First-principles data

Calculations on the neutral Si(Ge) defect (6-fold site) in ordered Sn₀.₅Ge₁.₅SiN₄ (space group #12) (periodic cell with 28 atoms) with r2SCAN meta-GGA yield a computed widest gap in the density of states around E_F of 2.256 eV and a computed energy gap between occupied and unoccupied states of 2.256 eV.
With GW (G0W0 from r²SCAN), we obtain for Ni substituting for Ag in AgNCO (space group P21/m) (1 in 8) a computed widest gap in the density of states around E_F of 2.408 eV and a computed energy gap between occupied and unoccupied states of 2.408 eV.
Calculations on a neutral Br vacancy (next to 2 K, 3 Rb and 1 Tl) in Rb2KTlBr4 (space group P2/m) (32-atom cell) with HSE06 hybrid DFT yield a computed widest gap in the density of states around E_F of 3.264 eV, a computed energy gap between occupied and unoccupied states of 0.860 eV, a net magnetic moment of the simulation cell (spin only) of 1 μ_B and a largest local spin magnetic moment μ_spin of 0.113 μ_B.
Experiment gives SnS2 (hexagonal, P-3m1) a band gap of 2.3 eV. Calculations on tin disulfide (space group #12) with HSE06+D3(BJ) yield a computed widest gap in the density of states around E_F of 3.059 eV and a computed energy gap between occupied and unoccupied states of 3.059 eV.
Calculations on a neutral V-on-Ag antisite in KAg2FeV2O8 (space group P-3) (42-atom cell) with HISS (remark: not the ground state; doubtful) yield a computed widest gap in the density of states around E_F of 2.052 eV.
With HLE17, we obtain for the Si(Te) defect in Sb₂Se₂Te (space group #166) (substitution level 1/7) a computed widest gap in the density of states around E_F of 0.648 eV and a computed energy gap between occupied and unoccupied states of 0.000 eV.
Calculations on a neutral Y vacancy in K2YBiS4 (space group P2/m) (32-atom cell) with HSE06 hybrid DFT yield a computed widest gap in the density of states around E_F of 2.694 eV and a computed energy gap between occupied and unoccupied states of 0.000 eV.
With HSEsol, we obtain for ordered Cd₀.₇₅Zn₀.₂₅S₀.₇₅Te₀.₂₅ (space group #156) a computed widest gap in the density of states around E_F of 0.497 eV and a computed energy gap between occupied and unoccupied states of 0.497 eV.
In the lab, undoped K2TeBr6 (P21/c) shows an optical gap of 2.17 eV (optical). With GW (G0W0 from PBE), we obtain for the Cl(Br) defect (site 1 of 3) in potassium hexabromotellurate (space group #14) (4.17% Cl substitution) a computed widest gap in the density of states around E_F of 3.920 eV and a computed energy gap between occupied and unoccupied states of 3.920 eV.
In experiments on Mg2SiO4 (forsterite, Pnma), the band gap is 8.4 eV (single crystal). Calculations on magnesium orthosilicate (space group #36) with HISS yield a computed widest gap in the density of states around E_F of 8.054 eV and a computed energy gap between occupied and unoccupied states of 8.054 eV.
With evGW0@PBEsol, we obtain for the Rb(Cs) defect (next to 1 Cl and 5 I) in ordered CsCl₀.₂₅I₀.₇₅ (space group #65) (substitution level 1/16) a computed widest gap in the density of states around E_F of 6.063 eV and a computed energy gap between occupied and unoccupied states of 6.063 eV.
With HSE06 hybrid DFT, we obtain for Bi substituting for Te (next to 1 Cd and 5 Pb) in Pb5CdSe3Te3 (space group P1) (1 in 6) a computed widest gap in the density of states around E_F of 0.747 eV and a computed energy gap between occupied and unoccupied states of 0.000 eV.
With HSE06 hybrid DFT, we obtain for the neutral P(As) defect (next to 3 Ga and 1 In) in ordered In₀.₆Ga₀.₄P₀.₄As₀.₆ (space group #8) (periodic cell with 30 atoms) a computed widest gap in the density of states around E_F of 0.974 eV and a computed energy gap between occupied and unoccupied states of 0.974 eV.
With HSE06 hybrid DFT, we obtain for the Cl(Te) defect (site 2 of 2) in ordered Cd₀.₅Hg₀.₅Se₀.₂₅Te₀.₇₅ (space group #38) (substitution level 1/12) a computed widest gap in the density of states around E_F of 0.518 eV and a computed energy gap between occupied and unoccupied states of 0.000 eV.
Calculations on ordered Cd₀.₈₇₅Zn₀.₁₂₅S₀.₂₅Se₀.₇₅ (space group #6) with HSE06 hybrid DFT yield a computed widest gap in the density of states around E_F of 1.628 eV and a computed energy gap between occupied and unoccupied states of 1.628 eV.
In the lab, WSSe (P3m1) shows an optical gap of 1.89 eV (film, 1 layer, 4 K, reflectance contrast and photoluminescence). With GFN1-xTB (tight binding), we obtain for the neutral V(S) defect (site 2 of 4) in WSSe (space group #6) (periodic cell with 24 atoms) (remark: doubtful: it relaxed to a cell whose proportions differ from the given one's by over 8%) a computed widest gap in the density of states around E_F of 0.309 eV and a computed energy gap between occupied and unoccupied states of 0.309 eV.